Simulation summary

CsAgPaSe3 [Cmcm]; r²SCAN+rVV10; cell volume per atom: 30.4 Å³/atom
Mn5Sn7 [#107]; DFT-r2SCAN; cell volume per atom: 21.2 Å³/atom
Rh2SbAs [#11]; DFT-r2SCAN; cell volume per atom: 17.2 Å³/atom
PbCuF6 [#2]; r²SCAN+U; cell volume per atom: 13.7 Å³/atom
CuIrS2 [#11]; DFT-r2SCAN; cell volume per atom: 18.3 Å³/atom
AgMnSeF2 [#123]; DFT-r2SCAN; cell volume per atom: 16.4 Å³/atom
Ti5Mn4 [P-3m1]; DFT-r2SCAN; cell volume per atom: 14.8 Å³/atom
Mg2PoSe [#122]; r²SCAN+rVV10; cell volume per atom: 30.8 Å³/atom
Ni12GaSn3 [#123]; DFT-r2SCAN; cell volume per atom: 12.2 Å³/atom
LiLuSe2 [#166]; DFT-r2SCAN; cell volume per atom: 22.2 Å³/atom
CaY2Mg9 [#166]; DFT-r2SCAN; cell volume per atom: 26.2 Å³/atom
LiInZrSe3 [Cmcm]; DFT-r2SCAN; cell volume per atom: 24.7 Å³/atom
Rb2TlF3 [#12]; DFT-r2SCAN; cell volume per atom: 22.1 Å³/atom
Gd5O4(TeO3)2I3 [#12]; DFT-r2SCAN; cell volume per atom: 19.3 Å³/atom
KH2F3 [#15]; DFT-r2SCAN; cell volume per atom: 12.0 Å³/atom
LaPt3In2 [#62]; DFT-r2SCAN; cell volume per atom: 20.2 Å³/atom
C2H5FeN2O3S [#15]; r²SCAN+rVV10; cell volume per atom: 10.6 Å³/atom; vs expt.: volume = 11.28 Å³/atom (150 K, diffraction)
Cs2CuHgF6 [#139]; DFT-r2SCAN; cell volume per atom: 17.7 Å³/atom
La2Pt2Te [#127]; r²SCAN+rVV10; cell volume per atom: 24.9 Å³/atom
FeCu2 [I4/mmm]; DFT-r2SCAN; cell volume per atom: 11.7 Å³/atom
ZnNiMnO4 [P4122]; r²SCAN+U; cell volume per atom: 10.1 Å³/atom
La2Zn2I [#166]; r²SCAN+rVV10; cell volume per atom: 28.3 Å³/atom
MoRuB [Pnma]; DFT-r2SCAN; cell volume per atom: 11.6 Å³/atom
Sr3MgPd8 [#160]; DFT-r2SCAN; cell volume per atom: 19.4 Å³/atom
C36H34O4 [#2]; r²SCAN+rVV10; cell volume per atom: 8.7 Å³/atom
IrZn3 [#139]; DFT-r2SCAN; cell volume per atom: 13.6 Å³/atom
Ni5Ir3 [#65]; DFT-r2SCAN; cell volume per atom: 12.0 Å³/atom
KMnThSe4 [#11]; r²SCAN+rVV10; cell volume per atom: 27.4 Å³/atom
C4H12Mo5N2O16 [#15]; r²SCAN+U+rVV10; cell volume per atom: 10.6 Å³/atom; vs expt.: volume = 10.93 Å³/atom (293 K, diffraction)
Ba2AgAuP2 [#187]; r²SCAN+rVV10; cell volume per atom: 25.5 Å³/atom
C28H32Br2CuN8O2 [#2]; r²SCAN+rVV10; cell volume per atom: 9.7 Å³/atom
Y2NbRu3 [Cmmm]; DFT-r2SCAN; cell volume per atom: 18.2 Å³/atom